{"formula": "cubic Ni2Si", "sg": "Fm-3m", "xc": "PBEsol", "B0 [GPa]": 185, "measured": "Ni2Si (Pbnm, Pnma): bulk modulus 147 GPa (third-order Birch-Murnaghan fit to 75 GPa, X-ray diffraction)"}
{"formula": "tetragonal Y2CuIr", "sg": "P4/mmm", "xc": "PET-OMAD-S (machine-learned potential)", "B0 [GPa]": 103}
{"formula": "orthorhombic K2Li2SnTe4", "sg": "C222", "xc": "PET-OMat-S+D3(BJ) (machine-learned potential)", "B0 [GPa]": 14}
{"formula": "trigonal In2SnSTe2", "sg": "P3m1", "xc": "PBEsol", "B0 [GPa]": 43}
{"formula": "Si5Sn", "sg": "I-4m2", "xc": "GFN1-xTB (tight binding)", "B0 [GPa]": 81}
{"formula": "trigonal MoSi2C3", "sg": "P3m1", "xc": "PBEsol", "B0 [GPa]": 225}
{"formula": "monoclinic HfTiO4", "sg": "P2/c", "xc": "PBEsol", "B0 [GPa]": 195, "measured": "HfTiO4 (columbite-type (alpha-PbO2), disordered cations, Pbcn): bulk modulus 147 GPa (ceramic, 300 K, high-pressure x-ray diffraction)"}
{"formula": "Sr2Zn3NiSi4N2", "sg": "C222", "xc": "PET-OMat-S (machine-learned potential)", "B0 [GPa]": 87}
{"formula": "Na4KI5", "sg": "Immm", "xc": "PBEsol", "B0 [GPa]": 16}
{"formula": "trigonal ZrTi2Se6", "sg": "P-3m1", "xc": "rVV10", "B0 [GPa]": 38}
{"formula": "Mg2FeH6", "sg": "Fm-3m", "case": "at 20 GPa", "xc": "PET-OMAD-S (machine-learned potential)", "B0 [GPa]": 146, "measured": "Mg2FeH6 (Fm-3m): bulk modulus 75.4 GPa (powder, high-pressure synchrotron X-ray diffraction)"}
{"formula": "trigonal KMgTeI", "sg": "P3m1", "xc": "PBEsol", "B0 [GPa]": 21}
{"formula": "hexagonal Zr3IrCu2Zn3", "sg": "P-62m", "xc": "MACE-MPA-0 (machine-learned potential)", "B0 [GPa]": 114}
{"formula": "orthorhombic Pt5Tl", "sg": "Cmmm", "xc": "PBEsol", "B0 [GPa]": 236}
{"formula": "Ti2N2O", "sg": "I4/mmm", "xc": "WC", "B0 [GPa]": 179}
{"formula": "triclinic Li2Cd2BrCl5", "sg": "P1", "xc": "PBEsol", "B0 [GPa]": 34}
{"formula": "cubic MgHfF6", "sg": "Fm-3m", "xc": "PET-MAD-S 1.6+D3(BJ) (machine-learned potential)", "B0 [GPa]": 81}
{"formula": "orthorhombic Cs3InP2", "sg": "Ibam", "xc": "MACE-MPA-0 (machine-learned potential)", "B0 [GPa]": 14}
{"formula": "tetragonal Sc3Au2Rh", "sg": "P4/mmm", "xc": "SevenNet-0 (machine-learned potential)", "B0 [GPa]": 113}
{"formula": "WC-type ZrSe", "xc": "PBEsol", "B0 [GPa]": 131}
{"formula": "tetragonal MgLa2Ga3", "sg": "P4/mmm", "xc": "r2SCAN", "B0 [GPa]": 56}
{"formula": "LaCuO2", "sg": "P63/mmc", "xc": "PBEsol", "B0 [GPa]": 110, "measured": "LaCuO2 (delafossite, R-3m): bulk modulus 154 GPa (powder, 298 K, 3rd-order Birch-Murnaghan fit, high-pressure XRD)"}
{"formula": "rhombohedral YNbN2", "sg": "R-3m", "xc": "PET-OMAD-S (machine-learned potential)", "B0 [GPa]": 229}
{"formula": "tetragonal BeZn3S4", "sg": "I-42m", "xc": "PBEsol", "B0 [GPa]": 83}
{"formula": "tetragonal HfZrTi2As2", "sg": "I4mm", "xc": "MACE-MPA-0 (machine-learned potential)", "B0 [GPa]": 160}
{"formula": "HfVGe2", "sg": "Imm2", "xc": "PET-OMat-S (machine-learned potential)", "B0 [GPa]": 114}
{"formula": "AgGaTe2", "sg": "I-42d", "xc": "PET-OMAD-S (machine-learned potential)", "B0 [GPa]": 46, "measured": "bulk modulus 41.21 GPa (powder)"}
{"formula": "monoclinic Ag2CdGeSe2Te2", "sg": "C2", "xc": "PET-MAD-S 1.6 (machine-learned potential)", "B0 [GPa]": 44}
{"formula": "rhombohedral In5Ga2AsSb6", "sg": "R3m", "xc": "PET-OMAD-S (machine-learned potential)", "B0 [GPa]": 45}
{"formula": "rhombohedral SrNiCl6", "sg": "R-3m", "xc": "HSE06", "remark": "doubtful: it relaxed to a cell whose proportions differ from the given one's by over 8%", "B0 [GPa]": 7}
{"formula": "orthorhombic Al4P2AsSb", "sg": "Pmm2", "xc": "PBEsol", "B0 [GPa]": 73}
{"formula": "AuNi2In", "sg": "I-4m2", "xc": "PET-OMat-S (machine-learned potential)", "B0 [GPa]": 137}